Computed values

UOs2 [Fd-3m] was studied in hybrid DFT (HSE06), where its calculated band gap equals 0.00 eV.

Within CHGNet 0.3.0 (machine-learned potential), zinc fluorozirconate [R-3] is found to have a volume of 16.8 Å³ per atom.

La2TaNbO8 [C2] (-1.5% biaxial strain in the (100) plane) was studied in DFT-PBEsol, where its longest distance from O to its first shell of neighbours equals 1.939 Å and its strain normal to the (100) plane equals 1.302 %.

Within hybrid DFT (HSE06), Cs3RbSe2 [P-4m2] is found to have a calculated band gap of 2.54 eV.

Within hybrid DFT (HSE06), Cd3ZnS3Te [P3m1] (at 4 GPa) is found to have a lattice constant a of 4.087 Å, a lattice constant c of 13.62 Å, a density of 5.279 g/cm³, a mean distance to the nearest neighbour of 2.466 Å, a shortest distance from Cd to its first shell of neighbours of 2.478 Å and a longest distance from Cd to its first shell of neighbours of 2.751 Å.

magnesium telluride [P4_2/mnm] (-0.5% uniaxial strain along [100]) was studied in DFT (r2SCAN), where its volume equals 35.1 Å³ per atom. Measurements on unstrained MgTe (P63mc) find a volume of 33.00 Å³/atom (diffraction).

Within PBEsol+D3(BJ), In4Bi [P-3m1] is found to have a density of states within about 0.2 eV of the Fermi level of 0.418 states/eV per atom.

Within mTASK, AgMn2GaSe4 [I-42m] (on the lattice of AgZn2GaSe4) is found to have a net moment of 1.25 μB per atom.

Within SevenNet-l3i5 (machine-learned potential), TiPtO4 [Imm2] is found to have a shear modulus (Hill average) of 72.83 GPa, a Young's modulus (Hill average) of 196.3 GPa, a highest zone-centre vibration of the computed cell of 747.1 cm⁻¹, an energy relative to the P2/m order of 16.69 meV/atom, a Poisson's ratio (Hill average) of 0.348 and a longitudinal speed of sound in a polycrystal of 6.400 km/s.

Mn3Cr3Ge2 [R32] was studied in hybrid DFT (HSE06), where its lowest optical phonon at the zone centre (negative if imaginary) equals 141.2 cm⁻¹.

Within DFT-PBEsol, TiCrSb [Pnma] (on the lattice of ZrCrSb) is found to have a mean distance to the nearest neighbour of 2.737 Å and a mean distance from the Ti site to its 15 nearest neighbours of 3.215 Å.

gadolinium orthoniobate [C2/c] (+1% biaxial strain in the (001) plane) was studied in hybrid DFT (HSE06), where its largest spin moment on one atom equals 6.943 μB.

Within rev-vdW-DF2, MgSc2Te4 [R-3m] is found to have an elastic constant C33 of 50.94 GPa, an elastic constant C44 of 15.72 GPa, a Poisson's ratio (Hill average) of 0.235, a longitudinal speed of sound in a polycrystal of 3.461 km/s, a transverse speed of sound in a polycrystal of 2.038 km/s and an elastic Debye temperature of 219.6 K.

Zr2WVS8 [Pmm2] was studied in rev-vdW-DF2, where its volume equals 19.7 Å³ per atom.

Co6PtNi [Pmm2] was studied in SCAN, where its density of states within about 0.2 eV of the Fermi level equals 0.773 states/eV per atom, its spin polarisation near the Fermi level equals -60.64 % and its largest spin moment on one atom equals 1.914 μB.

Within SevenNet-l3i5 (machine-learned potential), Ti3MoPb2 [Cmmm] is found to have a lowest optical phonon at the zone centre (negative if imaginary) of 70.02 cm⁻¹.

Within DFT-PBEsol, MgHgSi2P4 [I-4] (remark: doubtful) is found to have a hole mass (harmonic mean over directions) of 0.367 m_e.

CuOF [C2/m] (on the lattice of AgOF) was studied in hybrid DFT (HSE06), where its net moment equals 0.33 μB per atom.

Within rev-vdW-DF2, boron monoselenide [R-3m] is found to have a mean electron mass of 0.32 electron masses.

Within TM, FePd6Ru [P4/mmm] is found to have a net moment of 0.69 μB per atom.

InGa3Al2N6 [C222] (-3% biaxial strain in the (001) plane, other dimensions held) was studied in DFT-PBEsol, where its calculated band gap equals 2.05 eV.

Within r2SCAN+D3(BJ), CH2N4 [P1] is found to have a volume of 10.0 Å³ per atom.

UCo2Ge2 [I4/mmm] was studied in DFT-PBEsol (remark: without LO-TO splitting), where its top optical phonon equals 305 cm⁻¹.

Within DFT-PBEsol, Ca3Ag2AsP3 [Cm] is found to have an energy of formation of -0.71 eV per atom.

Within DFT-PBEsol, yttrium monocarbide [P6_3/mmc] is found to have a density of states within about 0.2 eV of the Fermi level of 1.044 states/eV per atom, a mean Fermi velocity of 3.035 10⁵ m/s and an energy relative to the Cmcm structure of 378.1 meV/atom.

Within DFT (r2SCAN), MnAlSi [P4/nmm] is found to have a net moment of 0.62 μB per atom.

Within hybrid DFT (HSE06), TaTcIrAl [F-43m] (remark: doubtful) is found to have a calculated band gap of 0.35 eV.

Within LAK, potassium pentachlorooxomolybdate(V) [I4mm] is found to have a net moment of 0.11 μB per atom.

Within GAM, NiMoO3 [R-3] (remark: doubtful: it includes the strain energy of another functional's geometry) is found to have an energy of formation of -0.94 eV per atom.

Within DFT (r2SCAN), Au3Cu4Si [P4/mmm] (at 9 GPa) is found to have a density of states within about 0.2 eV of the Fermi level of 0.275 states/eV per atom.

Within DFT (r2SCAN), Cs4CdSc2Cl12 [R-3m] (+3.38% shear strain between [11-20] and [1-100]) is found to have a calculated band gap of 4.14 eV.

Tl2Cu2TiSe4 [C2/m] was studied in DFT-PBEsol, where its volume equals 21.4 Å³ per atom.